Comparing methods with experiment: volume

Zr2Ni21B6 (Fm-3m)
- calculated, DFT-PBE: 10.2 Å³/atom
- calculated, DFT-r2SCAN: 9.97 Å³/atom
- lab: 10.35 Å³/atom (diffraction)

C10H6Te2 (P-1)
- calculated, PET-OMat-S+D3(BJ) (machine-learned potential): 12.47 Å³/atom
- calculated, r2SCAN+D3(BJ): 12.59 Å³/atom
- calculated, PET-OMAD-S+D3(BJ) (machine-learned potential): 11.63 Å³/atom
- calculated, r2SCAN+rVV10: 12.5 Å³/atom
- calculated, r2SCAN+D3(BJ)-ATM: 12.75 Å³/atom
- calculated, HSE06+D3: 13.16 Å³/atom
- calculated, rVV10: 12.59 Å³/atom
- lab: 13.11 Å³/atom (298 K, diffraction)

Rb3GePSe7 (P-1)
- calculated, r2SCAN+rVV10: 31.57 Å³/atom
- lab: 32.03 Å³/atom (293 K, diffraction)

Cu2C5NH12Br3 (P-1)
- calculated, r2SCAN+rVV10: 11.16 Å³/atom
- lab: 11.74 Å³/atom (173 K, diffraction)

Li4ZrF8 (Pnma)
- calculated, DFT-r2SCAN: 9.85 Å³/atom
- lab: 10.03 Å³/atom (293 K, diffraction)

C6H5NO5S (P-1)
- calculated, r2SCAN+rVV10: 9.9 Å³/atom
- lab: 10.46 Å³/atom (293 K, diffraction)

C7H4FeN3O2S2 (P-1)
- calculated, r2SCAN+rVV10: 12.41 Å³/atom
- calculated, r2SCAN+D3(BJ): 12.58 Å³/atom
- calculated, rVV10: 12.51 Å³/atom
- calculated, HSE06+D3: 13.24 Å³/atom
- lab: 12.81 Å³/atom (273 K, diffraction)

C6H12N2NiO6 (P21)
- calculated, r2SCAN+U+rVV10: 8.27 Å³/atom
- lab: 8.67 Å³/atom (293 K, diffraction)

C12H16Cl4N2Pd (C2/m)
- calculated, r2SCAN+rVV10: 11.21 Å³/atom
- lab: 11.72 Å³/atom (173 K, diffraction)

CsNbF6 (R-3)
- calculated, PET-MAD-S 1.6 (machine-learned potential): 18.16 Å³/atom
- calculated, DFT-r2SCAN: 18.09 Å³/atom
- calculated, PBE0: 20.22 Å³/atom
- calculated, DFT-PBE: 20.43 Å³/atom
- calculated, DFT-PBEsol: 18.67 Å³/atom
- calculated, r2SCAN0: 18.02 Å³/atom
- calculated, PW91: 19.28 Å³/atom
- calculated, optB88-vdW: 17.57 Å³/atom
- lab: 18.22 Å³/atom (diffraction)

anorthite (CaAl2Si2O8) (P-1)
- calculated, r2SCAN+rVV10: 12.7 Å³/atom
- calculated, DFT-r2SCAN: 12.84 Å³/atom
- lab: 12.85 Å³/atom (diffraction)
- lab: 12.86 Å³/atom (diffraction)
- lab: 12.87 Å³/atom (diffraction)

C6H6Br3N (P21/m)
- calculated, rev-vdW-DF2: 13.8 Å³/atom
- calculated, r2SCAN+rVV10: 13.65 Å³/atom
- calculated, MACE-MPA-0+D3(BJ) (machine-learned potential): 14.56 Å³/atom
- calculated, r2SCAN+D3(BJ): 13.71 Å³/atom
- calculated, r2SCAN+D4: 13.88 Å³/atom
- lab: 14.00 Å³/atom (133 K, diffraction)

inverse perovskite Sr3GeO (Pnma)
- calculated, DFT-PBE: 26.3 Å³/atom
- calculated, PET-OMAD-S (machine-learned potential): 25.03 Å³/atom
- calculated, DFT (LDA): 24.31 Å³/atom
- calculated, DFT-HSE06: 25.82 Å³/atom
- calculated, DFT-PBEsol: 25.22 Å³/atom
- calculated, PBE0: 25.8 Å³/atom
- calculated, PET-OMat-S+D3(BJ) (machine-learned potential): 25.47 Å³/atom
- calculated, DFT-r2SCAN: 25.79 Å³/atom
- lab: 25.73 Å³/atom (diffraction)

C3H4N4 (P21/c)
- calculated, r2SCAN+rVV10: 9.13 Å³/atom
- lab: 9.98 Å³/atom (295 K, diffraction)

B2 ScCu (Pm-3m)
- calculated, HSEsol: 16.83 Å³/atom
- calculated, SevenNet-0 (machine-learned potential): 17.24 Å³/atom
- calculated, PET-MAD-S 1.6 (machine-learned potential): 17.05 Å³/atom
- calculated, PBE0: 17.37 Å³/atom
- calculated, DFT-HSE06: 17.42 Å³/atom
- calculated, DFT-PBE: 17.31 Å³/atom
- calculated, DFT-r2SCAN: 16.95 Å³/atom
- calculated, DFT-PBEsol: 16.55 Å³/atom
- lab: 17.26 Å³/atom (diffraction)

EuAuIn (Pnma)
- calculated, PBE+U: 26.46 Å³/atom
- calculated, DFT-PBE: 25.62 Å³/atom
- calculated, DFT-r2SCAN: 25.08 Å³/atom
- lab: 25.03 Å³/atom (diffraction)